DFT-r2SCAN run on dolomite-type MgCd(CO₃)₂ (space group R3̄, #148), temperature: 300 finished: lattice contribution to the thermal conductivity at 300 K, maximized over direction (Boltzmann equation, r2SCAN functional) = 6.76 W/(m·K), lattice contribution to the thermal conductivity at 300 K (directional average, single isotope per element, r2SCAN + BTE) = 6.44 W/(m·K), relative weight of four-phonon processes in the scattering of heat-conducting phonons at 300 K (r2SCAN Boltzmann transport) = 9 %, r2SCAN BTE mean free path Λ50 at 50% thermal conductivity accumulation at 300 K = 24.8 nm
r2SCAN+rVV10 run on potassium metavanadate (space group Pbcm, #57) finished: mean atomic volume = 15.2 Å³/atom [experimental value: volume = 15.87 Å³/atom (diffraction)]
DFT-HSE06 run on HgGeSe₃ (space group C222₁, #20) finished: theoretical lowest direct bandgap = 1.68 eV
r2SCAN+rVV10 run on NaSrSbI2 (space group P4/nmm) finished: net magnetic moment μ = 0.00 μB/atom
DFT-r2SCAN run on magnesium tungstate (space group I4₁/a, #88) finished: high-frequency dielectric constant = 3.99, frequency of the lowest Γ-point optical mode = 85 1/cm, highest phonon frequency at Γ with the non-analytical term correction = 905 1/cm, average frequency of the IR-active modes = 171 1/cm
r2SCAN+rVV10 run on lithium tetraborate (space group P1̄, #2) finished: net magnetic moment μ = 0.00 μB/atom
r2SCAN+rVV10 run on BaCdAsF (space group P4/nmm, #129) finished: volumetric mass density = 6.21 g/cc, energy above the lowest-energy combination of other phases = -31 meV/atom, atomisation energy per atom = 3.99 eV atom⁻¹
DFT-PBEsol run on AuCdPb (space group F4̄3m, #216) finished: logarithmic average phonon frequency ω_log = 6.9 meV, λL (clean limit) = 36 nm, clean-limit coherence length = 6374 nm, λ × mean-squared phonon energy = 33 meV²
DFT-r2SCAN run on LiPdGa2 (space group Fm-3m) finished: net magnetic moment μ = 0.00 μB/atom
DD-r2SCANH with spin-orbit coupling run on LiAsH₂ (space group C2, #5) finished: theoretical E_gap = 3.68 eV
DFT-r2SCAN run on MoCo₂Al₂Ge₃ (space group P1̄, #2) finished: mean atomic volume = 14.2 Å³/atom
DFT-PBEsol run on MgZn2-type ThTc₂ finished: clean-limit coherence length = 120 nm, λ × mean-squared phonon energy = 131 meV², superconducting gap anisotropy on the Fermi surface = 33 %, λL (clean limit) = 69 nm, logarithmic average phonon frequency ω_log = 8.7 meV
DFT-r2SCAN run on CaAlSiH (space group P3m1, #156) finished: volumetric mass density = 2.29 g/cc, energy above the lowest-energy combination of other phases = 5 meV/atom, atomisation energy per atom = 3.64 eV atom⁻¹
DFT (LDA) run on TiMo₂Ga (space group Fm3̄m, #225) finished: mean atomic volume = 14.6 Å³/atom
DFT-r2SCAN run on RuZn₃ (space group I4/mmm, #139) finished: net magnetic moment μ = 0.00 μB/atom
r2SCAN with the coupling to phonons run on Li₂PdGe (space group F4̄3m, #216) finished: γ (r2SCAN) = 4.68 mJ/(mol K²)
GW (G0W0@r2SCAN) run on indium(I) tetrafluoroborate (space group P2₁3, #198) finished: theoretical E_gap = 7.98 eV
r2SCAN+rVV10 run on YOBr₂ (space group C2/m, #12) finished: formation enthalpy = -2.42 eV atom⁻¹
r2SCAN+rVV10 run on CsBiSb (space group C2/m, #12) finished: Sb EFG Vzz = -47.78 10²¹ V/m², field-gradient asymmetry (Vxx − Vyy)/Vzz at the Sb nucleus = 0.33, max ν_NQR(¹²¹Sb) = 184.31 MHz
DFT-r2SCAN run on ThHf₂B₆ (space group P6/mmm, #191) finished: net magnetic moment μ = 0.00 μB/atom
DFT-r2SCAN run on Li₂TlLuO₄ (space group Pmc2₁, #26) finished: volumetric mass density = 7.91 g/cc, energy above the lowest-energy combination of other phases = 9 meV/atom, atomisation energy per atom = 4.83 eV atom⁻¹
DFT-PBEsol run on TaPd₂ (space group Immm, #71) finished: resistivity ρ at 300 K = 13.6 micro-ohm cm
DFT-HSE06 run on silver aluminum sulfide (space group P3m1, #156) finished: theoretical lowest direct bandgap = 2.97 eV [experimental value: AgAlS2 (chalcopyrite, I-42d): band gap = 3.13 eV]
DFT-r2SCAN run on HgGeTe₅ (space group I4̄, #82) finished: high-frequency dielectric constant = 16.80